Relaxed structures from a DFT study of interstitial Pt in LiTaO3 (R3c)

They can include metastable forms and reference structures, such as a clean host or a free molecule. Learned potentials proposed many of the starting structures, and made any amorphous part.

A periodic cell (Li16O48PtTa16, charge +4), relaxed in DD-RSH-CAM with forces of up to 0.27 eV/Å left:
81
Lattice="5.1374 -8.8982 0 -5.1374 -8.8982 0 -5.1374 -2.9661 -9.201" pbc="T T T"
Ta -5.09 -14.846 -8.516
Ta -2.606 -10.462 -8.527
Ta -5.198 -5.995 -8.522
Ta -7.757 -10.4 -8.389
O -6.771 -15.06 -7.554
O -1.563 -11.724 -7.56
O -4.22 -10.672 -7.552
O -1.961 -8.889 -7.605
O -4.149 -16.165 -7.51
O -1.67 -15.092 -7.522
O -4.525 -13.351 -7.49
O -6.73 -11.708 -7.467
O -7.09 -8.884 -7.476
O -4.185 -7.293 -7.513
O -4.568 -4.475 -7.519
O -4.223 -19.527 -7.435
Li -2.579 -13.348 -6.996
Li -5.131 -8.989 -6.994
Li -0.056 -8.949 -7.009
Li -2.602 -4.475 -6.872
Ta -2.538 -7.42 -6.424
Ta -2.589 -16.328 -6.267
Ta -0.045 -11.995 -6.234
Ta -5.197 -11.89 -6.218
O -3.594 -17.663 -5.246
O -3.25 -14.818 -5.234
O -6.15 -13.175 -5.202
O -1.077 -13.221 -5.236
O -3.487 -11.997 -5.187
O -0.78 -10.424 -5.198
O -5.738 -10.337 -5.242
O -3.48 -8.807 -5.181
O -1.007 -7.716 -5.229
O -6.096 -7.634 -5.209
O -3.145 -6.019 -5.206
O -3.566 -3.291 -5.229
Li -0.086 -5.967 -4.677
Li -5.101 -5.913 -4.651
Li -2.576 -1.605 -4.657
Pt -2.597 -10.414 -4.269
Ta 0.113 -8.898 -3.971
Ta -5.266 -8.844 -3.951
Ta -2.63 -13.529 -3.928
Li -2.564 -7.389 -3.892
Ta -2.602 -4.491 -3.902
O -1.971 -11.796 -3.004
O -4.102 -10.27 -2.998
O -1.742 -9.133 -3.02
O -1.624 -18.056 -2.907
O -1.585 -14.674 -2.907
O -4.23 -13.634 -2.927
O 0.916 -13.645 -2.939
O 0.989 -10.229 -2.942
O -4.439 -7.435 -2.937
O 0.563 -7.435 -2.923
O -1.639 -5.869 -2.933
O -1.988 -2.967 -2.942
Li 0.01 -11.922 -2.404
Li -0.048 -3.045 -2.402
Li 2.537 -7.45 -2.206
Li -2.654 -7.427 -1.825
Ta -0.012 -14.863 -1.578
Ta 2.551 -10.437 -1.609
Ta -0.06 -5.995 -1.585
Ta -2.596 -10.422 -1.421
O -1.05 -16.16 -0.666
O 1.568 -6.242 -0.651
O -0.61 -13.322 -0.646
O -3.566 -11.752 -0.591
O 1.547 -11.719 -0.617
O -0.944 -10.6 -0.608
O -3.233 -8.901 -0.563
O 1.946 -8.908 -0.65
O -1.092 -7.268 -0.601
O -3.551 -6.225 -0.562
O -0.65 -4.452 -0.634
O -0.948 -1.777 -0.644
Li -2.566 -13.477 -0.202
Li 5.046 -8.929 -0.059
Li -2.595 -4.509 -0.139
Li 0.004 -8.876 -0.04

A periodic cell (Li16O48PtTa16, charge +3, net moment 1 μB), relaxed in DD-RSH-CAM:
81
Lattice="5.1374 -8.8982 0 -5.1374 -8.8982 0 -5.1374 -2.9661 -9.201" pbc="T T T"
Li -2.597 -7.376 -9.093
Li -5.178 -11.832 -8.685
Ta -5.185 -14.77 -8.457
Ta -5.194 -5.888 -8.48
Ta -2.639 -10.356 -8.448
Ta -7.726 -10.35 -8.343
O -4.232 -19.452 -7.49
O -4.163 -16.07 -7.523
O -6.823 -15.025 -7.53
O -1.684 -14.999 -7.504
O -4.599 -13.253 -7.452
O -1.606 -11.64 -7.499
O -4.244 -10.606 -7.453
O -7.121 -8.808 -7.501
O -2.036 -8.819 -7.507
O -4.183 -7.17 -7.507
O -4.58 -4.352 -7.516
O -6.76 -11.657 -7.427
Li -5.223 -17.721 -7.071
Li -2.638 -13.284 -6.954
Li -5.155 -8.865 -6.89
Li -2.631 -4.458 -6.889
Ta -2.583 -16.216 -6.203
Ta -0.072 -11.862 -6.185
Ta -2.651 -7.369 -6.184
Ta -5.188 -11.851 -6.059
O -3.599 -17.573 -5.235
O -3.239 -14.739 -5.187
O -1.069 -13.131 -5.19
O -5.826 -10.306 -5.173
O -0.69 -10.311 -5.205
O -3.65 -8.653 -5.208
O -6.145 -7.604 -5.21
O -0.983 -7.583 -5.243
O -3.235 -5.832 -5.224
O -3.584 -3.16 -5.186
O -6.188 -13.132 -5.117
O -3.549 -12.03 -5.139
Li -0.026 -14.83 -4.605
Li 2.537 -10.359 -4.554
Li -2.643 -10.299 -4.641
Li -0.099 -5.898 -4.562
Ta 0.01 -8.842 -4.084
Ta -2.626 -13.324 -3.906
Ta -5.211 -8.876 -3.883
Ta -2.691 -4.398 -3.884
O -1.686 -18.003 -2.897
O -1.649 -14.601 -2.865
O -4.255 -13.546 -2.898
O 0.855 -13.544 -2.903
O -1.974 -11.781 -2.894
O -4.141 -10.126 -2.901
O 0.911 -10.071 -2.872
O -1.64 -8.984 -2.87
O 0.524 -7.371 -2.872
O -4.672 -7.302 -2.943
O -1.66 -5.779 -2.897
O -2.058 -2.889 -2.894
Li 0.008 -11.808 -2.307
Li 2.506 -7.423 -2.325
Li -0.108 -2.914 -2.31
Pt -2.577 -7.386 -2
Ta -0.163 -14.762 -1.588
Ta -2.601 -10.455 -1.621
Ta 2.519 -10.347 -1.57
Ta 0.044 -5.857 -1.566
Li 0.011 -8.862 -1.545
O -3.227 -8.757 -0.685
O -3.493 -6.139 -0.693
O -1.058 -16.082 -0.575
O -0.664 -13.254 -0.59
O -3.614 -11.622 -0.585
O 1.482 -11.616 -0.605
O -0.967 -10.467 -0.608
O 1.82 -8.81 -0.607
O 1.609 -6.097 -0.59
O -0.662 -4.373 -0.61
O -0.999 -1.674 -0.605
O -0.9 -7.271 -0.497
Li 2.51 -13.278 -0.051
Li 5.069 -8.849 -0.032

A periodic cell (Li16O48PtTa16, charge +2), relaxed in DD-RSH-CAM with forces of up to 0.21 eV/Å left:
81
Lattice="5.1374 -8.8982 0 -5.1374 -8.8982 0 -5.1374 -2.9661 -9.201" pbc="T T T"
Ta -5.1 -14.892 -8.552
Ta -2.607 -10.452 -8.519
Ta -5.22 -5.976 -8.542
Ta -7.762 -10.413 -8.395
O -6.774 -15.081 -7.568
O -4.571 -13.36 -7.605
O -1.58 -11.732 -7.555
O -1.954 -8.91 -7.565
O -4.165 -7.276 -7.554
O -4.239 -19.522 -7.454
O -4.15 -16.182 -7.508
O -1.658 -15.115 -7.54
O -6.759 -11.751 -7.52
O -4.218 -10.684 -7.543
O -7.094 -8.911 -7.463
O -4.561 -4.452 -7.535
Li -5.152 -8.983 -6.994
Li -2.636 -13.388 -6.938
Li -0.046 -8.981 -6.852
Li -2.606 -4.481 -6.912
Ta -2.565 -7.414 -6.414
Ta -2.632 -16.391 -6.198
Ta -5.191 -11.951 -6.235
Ta -0.049 -11.981 -6.239
O -6.241 -13.224 -5.26
O -3.644 -12.428 -5.329
O -0.675 -10.357 -5.261
O -3.631 -17.64 -5.201
O -3.185 -14.902 -5.173
O -1.057 -13.225 -5.247
O -5.721 -10.388 -5.24
O -3.495 -8.753 -5.217
O -6.072 -7.685 -5.232
O -1.047 -7.685 -5.17
O -3.19 -6.013 -5.213
O -3.58 -3.267 -5.221
Li 2.489 -10.447 -4.64
Li -0.036 -5.98 -4.646
Li -5.144 -5.943 -4.648
Pt -2.521 -10.358 -4.376
Ta -5.233 -8.897 -3.966
Ta -2.618 -13.46 -3.931
Li -2.595 -7.394 -3.864
Ta -2.601 -4.481 -3.911
Ta -0.079 -8.898 -3.838
O -1.916 -11.791 -3.045
O -4.067 -10.249 -3.037
O 0.637 -7.36 -2.958
O -1.987 -2.962 -2.952
O -1.624 -18.073 -2.932
O -1.566 -14.688 -2.932
O 0.916 -13.653 -2.946
O -4.193 -13.589 -2.895
O 0.963 -10.222 -2.931
O -4.438 -7.454 -2.947
O -1.624 -5.837 -2.928
O -1.517 -8.82 -2.558
Li -0.004 -11.943 -2.37
Li 2.541 -7.442 -2.296
Li -0.001 -3.018 -2.336
Li -2.575 -7.386 -1.794
Ta -0.013 -14.897 -1.607
Ta 2.529 -10.427 -1.622
Ta -0.026 -5.999 -1.604
Ta -2.565 -10.337 -1.532
O -1.045 -16.182 -0.664
O -0.629 -13.357 -0.67
O -3.589 -11.66 -0.651
O 1.547 -11.746 -0.652
O 1.929 -8.902 -0.658
O -0.617 -4.419 -0.664
O -0.96 -10.676 -0.636
O -3.246 -8.881 -0.555
O -3.545 -6.22 -0.583
O 1.595 -6.215 -0.633
O -0.978 -1.747 -0.642
O -1.048 -7.182 -0.531
Li -2.599 -13.385 -0.243
Li -0.036 -8.926 -0.062
Li -2.559 -4.52 -0.068
Li 5.074 -8.933 -0.035

A periodic cell (Li16O48PtTa16, charge +1, net moment 1 μB), relaxed in DD-RSH-CAM with forces of up to 0.18 eV/Å left:
81
Lattice="5.1374 -8.8982 0 -5.1374 -8.8982 0 -5.1374 -2.9661 -9.201" pbc="T T T"
Li -2.622 -7.366 -9.186
Li -2.611 -16.264 -9.14
Li -5.158 -11.792 -8.683
Ta -5.198 -14.778 -8.459
Ta -7.722 -10.366 -8.479
Ta -2.621 -10.348 -8.459
Ta -5.181 -5.897 -8.495
O -4.216 -19.486 -7.513
O -4.181 -16.065 -7.494
O -6.822 -15.018 -7.498
O -1.669 -15.029 -7.498
O -1.589 -11.652 -7.528
O -6.721 -11.623 -7.464
O -7.149 -8.817 -7.514
O -2.015 -8.832 -7.467
O -4.182 -7.201 -7.506
O -4.564 -4.393 -7.495
O -4.587 -13.257 -7.45
O -4.222 -10.589 -7.44
Li -5.173 -17.772 -7.054
Li -2.602 -13.313 -6.862
Li -5.208 -8.878 -6.925
Li -2.596 -4.41 -6.853
Ta -2.602 -16.257 -6.185
Ta -0.045 -11.856 -6.215
Ta -2.659 -7.382 -6.197
Ta -5.188 -11.858 -6.085
O -3.617 -17.592 -5.231
O -3.231 -14.764 -5.184
O -6.252 -13.107 -5.202
O -1.074 -13.119 -5.239
O -5.85 -10.323 -5.17
O -0.674 -10.311 -5.25
O -3.648 -8.654 -5.173
O -6.138 -7.621 -5.188
O -1.013 -7.57 -5.19
O -3.274 -5.834 -5.241
O -3.571 -3.164 -5.189
O -3.573 -12.058 -5.125
Li -0.133 -14.779 -4.68
Li 2.49 -10.37 -4.573
Li -2.607 -10.35 -4.563
Li -0.071 -5.856 -4.606
Ta -0.042 -8.87 -4.037
Ta -5.238 -8.94 -3.891
Ta -2.721 -4.405 -3.857
Ta -2.588 -13.305 -3.838
O -1.312 -5.533 -3.009
O -1.704 -18.02 -2.891
O -1.569 -14.631 -2.91
O 0.773 -13.389 -2.887
O -1.974 -11.801 -2.873
O -4.161 -10.175 -2.901
O 0.938 -10.102 -2.87
O -1.578 -9.188 -2.891
O -2.057 -2.901 -2.874
O -4.124 -13.554 -2.797
O -4.739 -7.455 -2.777
O 0.536 -7.429 -2.831
Pt -2.815 -6.832 -2.732
Li -2.595 -16.287 -2.321
Li -0.079 -11.743 -2.288
Li -0.056 -2.991 -2.281
Ta -0.084 -14.736 -1.56
Ta 2.504 -10.366 -1.565
Ta -2.634 -10.333 -1.573
Li -0.078 -8.87 -1.532
Ta 0.007 -5.928 -1.53
O -1.063 -16.04 -0.555
O -0.697 -13.258 -0.552
O -3.627 -11.642 -0.594
O 1.494 -11.633 -0.573
O -0.954 -10.5 -0.599
O -3.226 -8.852 -0.552
O 1.822 -8.827 -0.587
O -3.536 -6.086 -0.599
O 1.627 -6.107 -0.576
O -0.666 -4.407 -0.584
O -1.005 -1.68 -0.59
O -0.907 -7.286 -0.499
Li -0.045 -17.723 -0.036

A periodic cell (Li16O48PtTa16), relaxed in DD-RSH-CAM with forces of up to 0.21 eV/Å left:
81
Lattice="5.1374 -8.8982 0 -5.1374 -8.8982 0 -5.1374 -2.9661 -9.201" pbc="T T T"
Li -2.541 -7.444 -9.158
Li 0.009 -11.888 -9.083
Ta -7.665 -10.381 -8.542
Ta -5.096 -5.913 -8.453
Ta -5.164 -14.826 -8.444
Ta -2.542 -10.375 -8.431
O -1.937 -8.782 -7.552
O -4.117 -16.089 -7.516
O -1.628 -15.054 -7.534
O -6.781 -15.016 -7.488
O -4.519 -13.287 -7.493
O -1.509 -11.66 -7.464
O -4.124 -7.225 -7.476
O -4.571 -4.389 -7.5
O -4.092 -19.494 -7.409
O -6.684 -11.625 -7.433
O -4.14 -10.598 -7.439
O -7.083 -8.91 -7.412
Li -7.757 -13.307 -6.954
Li -5.125 -17.756 -6.913
Li -2.531 -13.32 -6.898
Li -5.1 -8.911 -6.851
Ta -2.544 -16.241 -6.194
Ta -2.577 -7.444 -6.16
Ta -5.1 -11.896 -6.148
Ta -0.037 -11.756 -6.102
Li -7.571 -10.187 -5.863
O -0.874 -10.149 -5.404
O -3.398 -3.411 -5.423
O -3.652 -17.469 -5.29
O -3.135 -14.718 -5.214
O -3.487 -12.072 -5.164
O -5.734 -10.336 -5.219
O -3.602 -8.701 -5.195
O -6.103 -7.638 -5.158
O -0.952 -7.561 -5.187
O -6.063 -13.187 -5.117
O -0.971 -13.102 -5.143
O -3.176 -5.957 -5.141
Li -5.037 -14.866 -4.551
Li -2.642 -10.333 -4.596
Li -5.101 -5.92 -4.536
Ta -0.06 -8.886 -3.959
Pt 1.45 -11.063 -3.946
Ta -2.542 -13.335 -3.848
Ta -5.187 -8.926 -3.848
Ta -2.485 -4.582 -3.847
O 0.591 -7.304 -2.978
O -1.542 -14.636 -2.87
O 0.997 -13.695 -2.89
O -4.165 -13.568 -2.875
O -1.934 -11.823 -2.856
O -4.136 -10.212 -2.898
O -1.667 -9.131 -2.936
O -4.53 -7.419 -2.866
O -1.55 -5.839 -2.852
O -1.606 -18.021 -2.81
O -1.896 -3.072 -2.726
O 0.927 -9.82 -2.53
Li -2.59 -7.465 -2.369
Li 2.519 -7.44 -2.305
Li 0.044 -2.995 -2.228
Li -0.072 -11.981 -2.091
Ta 0.015 -14.868 -1.558
Ta -2.565 -10.382 -1.587
Ta 0.052 -5.953 -1.57
Ta 2.626 -10.389 -1.493
O -0.586 -13.299 -0.605
O -3.571 -11.669 -0.592
O 1.542 -11.652 -0.582
O -0.963 -10.606 -0.579
O -3.173 -8.853 -0.584
O -0.948 -7.257 -0.565
O 1.67 -6.208 -0.614
O -3.475 -6.148 -0.57
O -0.571 -4.434 -0.596
O -0.897 -1.694 -0.553
O -0.948 -16.128 -0.533
O 2.054 -8.874 -0.459
Li 0.078 -8.94 -0.031
Li -2.55 -4.393 -0.038

A periodic cell (Li16O48PtTa16, charge -1, net moment 1 μB), relaxed in DD-RSH-CAM with forces of up to 0.18 eV/Å left:
81
Lattice="5.1374 -8.8982 0 -5.1374 -8.8982 0 -5.1374 -2.9661 -9.201" pbc="T T T"
Li -2.59 -7.37 -9.153
Li -0.086 -11.812 -9.145
Ta -5.167 -14.948 -8.556
Pt -3.896 -12.662 -8.502
Ta -7.668 -10.401 -8.465
Ta -5.162 -5.912 -8.454
Ta -2.641 -10.313 -8.406
O -6.855 -15.133 -7.581
O -4.135 -19.49 -7.453
O -4.115 -16.186 -7.528
O -1.632 -15.049 -7.461
O -6.696 -11.653 -7.452
O -1.451 -11.552 -7.471
O -7.085 -8.843 -7.516
O -4.166 -7.204 -7.456
O -4.526 -4.402 -7.47
O -1.894 -8.84 -7.414
O -4.167 -10.235 -7.224
O -4.83 -13.605 -7.092
Li -5.126 -17.823 -6.953
Li -7.629 -13.378 -6.891
Li -5.217 -8.758 -6.795
Li -2.357 -13.37 -6.656
Ta -2.589 -16.318 -6.189
Ta -5.092 -11.794 -6.209
Ta 0.019 -11.831 -6.163
Ta -2.579 -7.412 -6.191
O -3.584 -17.607 -5.178
O -3.17 -14.796 -5.203
O -1.02 -13.146 -5.204
O -3.503 -12.108 -5.191
O -5.777 -10.304 -5.163
O -0.629 -10.312 -5.159
O -6.097 -7.646 -5.207
O -0.931 -7.571 -5.161
O -3.148 -5.842 -5.228
O -6.195 -13.014 -5.089
O -3.557 -8.638 -5.113
O -3.538 -3.127 -5.128
Li -5.146 -14.679 -4.785
Li -7.658 -10.378 -4.557
Li -2.613 -10.39 -4.628
Li 0.025 -14.811 -4.539
Ta -5.184 -8.918 -3.877
Ta -0.024 -8.85 -3.925
Ta -2.572 -4.447 -3.881
Ta -2.565 -13.358 -3.847
O 0.894 -13.619 -2.962
O -1.64 -18.085 -2.906
O -1.589 -14.671 -2.907
O -4.206 -13.579 -2.895
O -1.978 -11.825 -2.92
O -4.137 -10.215 -2.915
O -4.561 -7.391 -2.877
O -1.575 -5.724 -2.864
O -1.96 -2.923 -2.865
O 0.946 -10.115 -2.792
O -1.586 -9.092 -2.807
O 0.604 -7.41 -2.81
Li -0.01 -11.912 -2.292
Li 2.597 -7.464 -2.261
Li -2.599 -7.373 -2.279
Li -0.033 -2.965 -2.31
Ta 0.005 -14.859 -1.568
Ta 2.516 -10.499 -1.564
Ta -2.647 -10.4 -1.582
Ta -0.008 -5.896 -1.569
Li -0.203 -8.915 -1.183
O 1.515 -11.999 -0.82
O -1.032 -10.724 -0.669
O 2.115 -8.707 -0.74
O -0.708 -13.355 -0.63
O -3.646 -11.689 -0.604
O -3.196 -8.881 -0.566
O -1.026 -7.226 -0.63
O -3.509 -6.19 -0.605
O -0.636 -4.404 -0.573
O -1.003 -16.063 -0.544
O 1.591 -6.106 -0.533
O -0.995 -1.717 -0.55
Li -2.577 -4.528 -0.012

A periodic cell (Li16O48PtTa16, charge -2), relaxed in DD-RSH-CAM with forces of up to 0.18 eV/Å left:
81
Lattice="5.1374 -8.8982 0 -5.1374 -8.8982 0 -5.1374 -2.9661 -9.201" pbc="T T T"
Li -5.101 -11.803 -9.189
Li -2.642 -7.458 -9.172
Ta -5.08 -14.838 -8.492
Ta -2.554 -10.428 -8.464
Ta -7.708 -10.335 -8.48
Ta -5.065 -5.835 -8.361
O -4.582 -3.95 -8.003
O -4.054 -7.399 -7.653
O -4.106 -16.122 -7.492
O -6.708 -15.09 -7.508
O -1.646 -15.02 -7.538
O -4.515 -13.326 -7.475
O -6.702 -11.681 -7.521
O -4.209 -10.646 -7.51
O -1.927 -8.899 -7.492
O -7.034 -8.816 -7.514
O -4.109 -19.387 -7.417
Li -7.62 -13.367 -7.45
O -1.615 -11.645 -7.385
Li -5.081 -8.909 -7.024
Li -2.545 -13.32 -6.793
Li -0.028 -8.967 -6.807
Ta 0.137 -11.989 -6.258
Ta -2.559 -16.309 -6.194
Ta -5.178 -11.888 -6.18
Ta -2.514 -7.444 -6.215
Pt -4.259 -5.656 -5.875
O -0.792 -7.75 -5.357
O -3.495 -17.587 -5.168
O -3.136 -14.774 -5.188
O -6.17 -13.189 -5.207
O -1.106 -13.025 -5.151
O -3.579 -12.075 -5.165
O -5.777 -10.367 -5.196
O -0.534 -10.369 -5.214
O -3.584 -8.776 -5.238
O -6.094 -7.677 -5.183
O -3.457 -2.971 -5.096
Li -2.446 -10.424 -4.797
Li -2.536 -19.231 -4.538
O -2.698 -6.389 -4.516
Li -0.006 -6.01 -4.545
Li -0.461 -15.123 -4.102
Ta -2.651 -4.473 -3.982
Ta -5.105 -8.961 -3.908
Ta 0.002 -8.938 -3.949
Ta -2.585 -13.29 -3.849
O -1.635 -9.1 -2.97
O -1.618 -18.059 -2.925
O 0.91 -13.601 -2.873
O -4.172 -13.503 -2.852
O -1.931 -11.787 -2.864
O 0.992 -10.164 -2.869
O -4.633 -7.396 -2.882
O 0.54 -7.331 -2.949
O -2.004 -2.936 -2.906
O -1.61 -14.61 -2.828
O -4.143 -10.183 -2.835
Li -2.549 -7.275 -2.779
O -1.513 -5.498 -2.684
Li 0.031 -11.867 -2.371
Li 2.456 -7.398 -2.232
Li -0.105 -3.022 -2.168
Ta 2.59 -10.421 -1.626
Ta -2.521 -10.331 -1.584
Ta 0.008 -14.816 -1.504
Ta -0.012 -5.89 -1.544
O -3.102 -8.768 -0.659
O -0.951 -1.776 -0.663
O -0.952 -16.157 -0.554
O -0.645 -13.305 -0.576
O 1.554 -11.705 -0.611
O -0.917 -10.559 -0.563
O 1.992 -8.88 -0.593
O 1.689 -6.214 -0.635
O -3.509 -6.094 -0.556
O -3.483 -11.566 -0.499
O -0.947 -7.179 -0.519
O -0.482 -4.352 -0.512
Li -5.091 -8.963 -0.328
Li -2.417 -4.382 -0.004

A periodic cell (Li16O48PtTa16, charge +3, net moment 1 μB), relaxed in HSE06:
81
Lattice="5.1374 -8.8982 0 -5.1374 -8.8982 0 -5.1374 -2.9661 -9.201" pbc="T T T"
Li -5.117 -11.897 -9.182
Li -0.034 -11.915 -9.181
Ta -5.06 -14.894 -8.504
Ta -2.57 -10.48 -8.482
Ta -5.173 -6.002 -8.489
Ta -7.719 -10.435 -8.357
O -1.905 -8.92 -7.553
O -4.121 -16.215 -7.486
O -6.754 -15.073 -7.543
O -1.645 -15.108 -7.496
O -4.503 -13.379 -7.518
O -6.71 -11.774 -7.47
O -1.54 -11.766 -7.52
O -4.192 -10.686 -7.509
O -4.147 -7.321 -7.509
O -4.509 -4.487 -7.497
O -4.202 -19.543 -7.421
O -7.037 -8.918 -7.447
Li -2.58 -13.375 -6.896
Li -5.102 -9.004 -6.929
Li -0.021 -8.999 -6.856
Li -2.568 -4.494 -6.845
Ta -2.514 -7.432 -6.389
Ta -2.575 -16.38 -6.205
Ta -0.008 -12.007 -6.188
Ta -5.157 -11.944 -6.183
O -3.577 -17.69 -5.199
O -3.211 -14.884 -5.175
O -1.02 -13.264 -5.202
O -6.151 -13.241 -5.199
O -3.513 -12.244 -5.243
O -5.717 -10.383 -5.207
O -0.702 -10.41 -5.212
O -3.469 -8.797 -5.183
O -6.046 -7.665 -5.192
O -0.976 -7.712 -5.179
O -3.146 -6.031 -5.182
O -3.519 -3.286 -5.192
Li -5.083 -5.955 -4.597
Li -0.034 -5.987 -4.616
Li -2.573 -1.598 -4.603
Pt -2.546 -10.406 -4.304
Ta -2.591 -13.53 -3.885
Ta -5.22 -8.89 -3.918
Ta 0.081 -8.905 -3.866
Ta -2.562 -4.509 -3.867
Li -2.533 -7.426 -3.844
O -1.906 -11.824 -2.99
O -4.076 -10.291 -2.978
O -1.614 -18.064 -2.889
O -1.544 -14.73 -2.887
O 0.945 -13.659 -2.909
O -4.193 -13.624 -2.879
O 1.009 -10.265 -2.906
O -4.394 -7.464 -2.91
O 0.677 -7.417 -2.901
O -1.592 -5.895 -2.903
O -1.929 -2.984 -2.915
O -1.612 -8.987 -2.79
Li 0.032 -11.952 -2.339
Li 0.009 -3.047 -2.323
Li 2.584 -7.462 -2.187
Li -2.564 -7.463 -1.783
Ta 0.029 -14.905 -1.553
Ta 2.578 -10.456 -1.578
Ta -0.011 -6.011 -1.547
Ta -2.55 -10.417 -1.446
O -1.005 -16.21 -0.63
O -0.601 -13.361 -0.631
O -3.542 -11.753 -0.591
O 1.588 -11.774 -0.607
O -0.903 -10.646 -0.601
O 1.954 -8.931 -0.615
O 1.626 -6.237 -0.604
O -0.626 -4.462 -0.611
O -0.914 -1.772 -0.614
O -3.215 -8.921 -0.53
O -1.024 -7.285 -0.549
O -3.497 -6.238 -0.544
Li -2.543 -13.458 -0.16
Li -2.546 -4.541 -0.041

A periodic cell (Li16O48PtTa16, charge +3, net moment 1 μB), relaxed in DD-RSH-CAM:
81
Lattice="5.1374 -8.8982 0 -5.1374 -8.8982 0 -5.1374 -2.9661 -9.201" pbc="T T T"
Li -5.116 -11.895 -9.188
Li -0.038 -11.914 -9.189
Ta -5.06 -14.895 -8.502
Ta -2.57 -10.48 -8.484
Ta -5.172 -6 -8.485
Ta -7.719 -10.434 -8.359
O -4.11 -16.199 -7.483
O -6.742 -15.092 -7.534
O -1.633 -15.121 -7.49
O -4.521 -13.382 -7.516
O -6.703 -11.756 -7.469
O -1.533 -11.749 -7.519
O -4.183 -10.697 -7.509
O -1.922 -8.925 -7.544
O -4.137 -7.305 -7.501
O -4.529 -4.488 -7.492
O -4.192 -19.555 -7.418
O -7.056 -8.922 -7.442
Li -2.584 -13.37 -6.903
Li -5.105 -9.004 -6.944
Li -0.021 -9.004 -6.865
Li -2.566 -4.488 -6.853
Ta -2.513 -7.437 -6.384
Ta -2.573 -16.378 -6.207
Ta -0.014 -12.002 -6.185
Ta -5.154 -11.942 -6.183
O -3.585 -17.675 -5.199
O -3.193 -14.89 -5.169
O -6.161 -13.221 -5.198
O -1.027 -13.248 -5.201
O -3.523 -12.257 -5.241
O -5.699 -10.387 -5.205
O -0.7 -10.414 -5.2
O -3.463 -8.79 -5.168
O -6.055 -7.683 -5.189
O -0.984 -7.72 -5.172
O -3.13 -6.039 -5.173
O -3.533 -3.301 -5.19
Li -5.084 -5.953 -4.607
Li -0.038 -5.98 -4.626
Li -2.576 -1.603 -4.61
Pt -2.546 -10.401 -4.304
Ta -2.592 -13.527 -3.891
Ta -5.218 -8.891 -3.922
Ta 0.085 -8.899 -3.87
Ta -2.562 -4.511 -3.871
Li -2.53 -7.423 -3.844
O -1.926 -11.815 -2.998
O -4.06 -10.279 -2.985
O -1.598 -18.081 -2.884
O -1.537 -14.708 -2.885
O 0.955 -13.669 -2.906
O -4.182 -13.636 -2.876
O 1.019 -10.247 -2.906
O -4.411 -7.466 -2.911
O 0.661 -7.422 -2.894
O -1.584 -5.881 -2.904
O -1.948 -2.992 -2.909
O -1.609 -9.008 -2.798
Li 0.031 -11.95 -2.354
Li 0.008 -3.051 -2.332
Li 2.587 -7.459 -2.191
Li -2.562 -7.468 -1.782
Ta 0.03 -14.903 -1.557
Ta 2.581 -10.458 -1.579
Ta -0.012 -6.009 -1.548
Ta -2.552 -10.418 -1.443
O -1.012 -16.192 -0.628
O -0.585 -13.366 -0.626
O 1.579 -11.755 -0.601
O -3.548 -11.737 -0.587
O -0.914 -10.661 -0.597
O 1.974 -8.935 -0.612
O -1.032 -7.27 -0.552
O 1.617 -6.249 -0.602
O -0.608 -4.467 -0.603
O -0.923 -1.789 -0.61
O -3.199 -8.922 -0.53
O -3.503 -6.255 -0.548
Li -2.543 -13.461 -0.17
Li -2.547 -4.542 -0.056

A periodic cell (Li16O48PtTa16, charge +3, atomic moments summing to 0.9 μB), relaxed in r2SCAN:
81
Lattice="5.1374 -8.8982 0 -5.1374 -8.8982 0 -5.1374 -2.9661 -9.201" pbc="T T T"
Li -5.116 -11.897 -9.172
Li -0.032 -11.914 -9.169
Ta -5.063 -14.895 -8.507
Ta -2.569 -10.48 -8.483
Ta -5.173 -6.002 -8.497
Ta -7.716 -10.435 -8.359
O -6.766 -15.056 -7.553
O -1.891 -8.919 -7.557
O -4.129 -16.231 -7.49
O -1.655 -15.094 -7.5
O -4.487 -13.377 -7.519
O -6.716 -11.792 -7.474
O -1.543 -11.781 -7.521
O -4.2 -10.677 -7.508
O -4.154 -7.335 -7.519
O -4.491 -4.488 -7.503
O -4.211 -19.534 -7.425
O -7.019 -8.916 -7.449
Li -2.577 -13.377 -6.886
Li -5.099 -9.002 -6.912
Li -0.019 -8.997 -6.843
Li -2.567 -4.496 -6.835
Ta -2.517 -7.429 -6.393
Ta -2.576 -16.378 -6.208
Ta -0.002 -12.011 -6.195
Ta -5.158 -11.946 -6.188
O -3.57 -17.701 -5.2
O -3.227 -14.882 -5.179
O -6.144 -13.258 -5.2
O -1.016 -13.275 -5.203
O -3.502 -12.237 -5.244
O -5.729 -10.381 -5.206
O -0.698 -10.405 -5.224
O -3.476 -8.799 -5.194
O -0.971 -7.705 -5.183
O -6.039 -7.648 -5.195
O -3.159 -6.023 -5.189
O -3.505 -3.276 -5.196
Li -5.081 -5.955 -4.585
Li -0.031 -5.991 -4.604
Li -2.571 -1.595 -4.593
Pt -2.542 -10.411 -4.31
Ta -2.587 -13.531 -3.882
Ta -5.225 -8.891 -3.917
Ta 0.077 -8.908 -3.868
Ta -2.559 -4.508 -3.87
Li -2.535 -7.427 -3.837
O -1.889 -11.833 -2.982
O -4.089 -10.301 -2.972
O -1.634 -18.049 -2.892
O -1.546 -14.752 -2.89
O 0.937 -13.651 -2.912
O -4.203 -13.614 -2.881
O 1 -10.281 -2.908
O -4.378 -7.462 -2.909
O 0.692 -7.414 -2.905
O -1.597 -5.911 -2.904
O -1.914 -2.979 -2.918
O -1.618 -8.969 -2.782
Li 0.034 -11.954 -2.323
Li 0.009 -3.045 -2.312
Li 2.583 -7.463 -2.176
Li -2.565 -7.458 -1.779
Ta 0.03 -14.907 -1.555
Ta 2.576 -10.455 -1.582
Ta -0.009 -6.011 -1.552
Ta -2.549 -10.414 -1.45
O -1.002 -16.225 -0.631
O -0.617 -13.357 -0.636
O -3.54 -11.763 -0.596
O 1.592 -11.789 -0.613
O -0.891 -10.633 -0.604
O 1.937 -8.929 -0.616
O 1.634 -6.228 -0.605
O -0.642 -4.458 -0.617
O -0.907 -1.757 -0.618
O -3.23 -8.918 -0.53
O -1.019 -7.297 -0.55
O -3.489 -6.227 -0.543
Li -2.545 -13.455 -0.148
Li -2.547 -4.54 -0.024
